{"formula": "Ba₂CaSrTe₄", "sg": "I4/mmm, #139", "xc": "LDA", "orientationally averaged electronic relative permittivity εr,∞": 6.319, "mean long-wavelength refractive index": 2.514, "birefringence (ne − no)": -0.001}
{"formula": "AlCuRhSc", "sg": "F4̄3m, #216", "xc": "PBEsol", "E_form [eV atom⁻¹]": -0.7}
{"formula": "AgInTe₂", "sg": "R3m, #160", "xc": "MACE-MPA-0 (machine-learned potential)", "volume per atom [A^3/atom]": 35, "experiment": "AgInTe2 (I-42d): volume 33.02 Å³/atom (diffraction)"}
{"formula": "Te₂Zr", "sg": "R3̄m, #166", "case": "(0001) biaxial strain, ε = +0.5%", "xc": "HSE06+D3(BJ)", "remark": "without LO-TO splitting", "highest Γ-point phonon frequency [cm⁻¹]": 233}
{"formula": "CaMgO₈S₂", "sg": "P3̄m1, #164", "xc": "MACE-MPA-0 (machine-learned potential)", "stiffness matrix element C44 [GPa]": 34.00, "Voigt-Reuss-Hill Poisson ratio ν_VRH": 0.312, "polycrystalline longitudinal sound velocity [km s⁻¹]": 6.269, "isotropic aggregate VS [km s⁻¹]": 3.276, "ΘD (elastic) [K]": 465.4}
{"formula": "AlBr₄Hg₂In", "sg": "P1, #1", "case": "at the lattice parameters of Hg₂InAlCl₄", "xc": "HSE06", "computed Eg^dir [eV]": 1.235}
{"formula": "NiRh₂Zn₃", "sg": "P4/mmm, #123", "case": "at the lattice parameters of NiAu₂Zn₃", "xc": "optB88-vdW", "mean density of states in a window of roughly ±0.2 eV centred on EF [states/eV per atom]": 0.604}
{"formula": "BaCdAl", "sg": "I4/mmm", "case": "on the lattice of BaMgAl", "xc": "HSE06", "computed electronic band gap [eV]": 0.0}
{"formula": "BaLaO₆Ti₂", "sg": "P4/mmm, #123", "xc": "MACE-MPA-0 (machine-learned potential)", "E_form [eV atom⁻¹]": -3.3}
{"formula": "SiH3Cl", "sg": "Cmc21", "case": "at 4 GPa", "xc": "r²SCAN+D3(BJ)", "remark": "without LO-TO splitting", "highest Γ-point phonon frequency [cm⁻¹]": 2378}
{"formula": "B₂NP", "sg": "I4̄2d, #122", "case": "[100] axis strained uniaxially by +1%", "xc": "r²SCAN-L", "volume per atom [A^3/atom]": 9}
{"formula": "AlAsB₃P₃", "sg": "Pm, #6", "xc": "MN12-SX", "computed electronic band gap [eV]": 1.0}
{"formula": "GaInNa₂S₄", "sg": "I4̄2m, #121", "xc": "LDA", "lowest optical-branch frequency at the BZ center (negative for an imaginary mode) [cm⁻¹]": 69.92, "orientationally averaged electronic relative permittivity εr,∞": 4.733, "mean long-wavelength refractive index": 2.176}
{"formula": "Ca₂Mg₆N₆Sr", "sg": "P3̄1m, #162", "xc": "r²SCAN", "CBM effective mass [m_0]": 0.24}
{"formula": "BMo₂Si", "sg": "P6₃/mmc, #194", "xc": "SG4", "mean density of states in a window of roughly ±0.2 eV centred on EF [states/eV per atom]": 0.510}
{"formula": "TiCr3", "sg": "Immm", "xc": "r²SCAN", "lowest optical-branch frequency at the BZ center (negative for an imaginary mode) [cm⁻¹]": 211.9}
{"formula": "AsI₆Li₂Tl", "sg": "R3̄, #148", "xc": "RS-DDH", "computed Eg^dir [eV]": 2.931}
{"formula": "Al₄AsGa₂Sb₅", "sg": "P3m1, #156", "xc": "mBEEF", "CBM effective mass [m_0]": 0.08}
{"formula": "Co2AlGa2", "sg": "P-3m1", "xc": "r²SCAN", "mean density of states in a window of roughly ±0.2 eV centred on EF [states/eV per atom]": 0.771, "direction-averaged Drude plasma frequency [eV]": 4.869, "Drude ħω_p (ab-plane component) [eV]": 4.965, "bare c-axis plasma frequency ωp,c [eV]": 4.671, "direction-averaged resistivity scaling figure of merit (ρ0λ) [10⁻¹⁶ Ω m²]": 8.436, "ρ0λ within the basal plane [10⁻¹⁶ Ω m²]": 8.042}
{"formula": "BaGeSb", "sg": "P6̄m2, #187", "xc": "PBEsol", "lowest optical-branch frequency at the BZ center (negative for an imaginary mode) [cm⁻¹]": 67.10}
{"formula": "PtS₂SnTe₂", "sg": "P3m1, #156", "case": "(0001) biaxial strain, ε = -1%", "xc": "r²SCAN+D3(BJ)", "lowest optical-branch frequency at the BZ center (negative for an imaginary mode) [cm⁻¹]": 24.12}
{"formula": "Rb2HgSiSe4", "sg": "I-42m", "case": "on the lattice of K2HgSiSe4", "xc": "HSE06", "computed Eg^dir [eV]": 2.951}
{"formula": "Ba₂OS₃Ti", "sg": "Immm, #71", "case": "at the lattice parameters of Ba₂HfOS₃", "xc": "DD-PBE0", "computed Eg^dir [eV]": 1.756}
{"formula": "CNb₂Pb", "sg": "P6₃/mmc, #194", "xc": "r²SCAN+rVV10", "volume per atom [A^3/atom]": 16}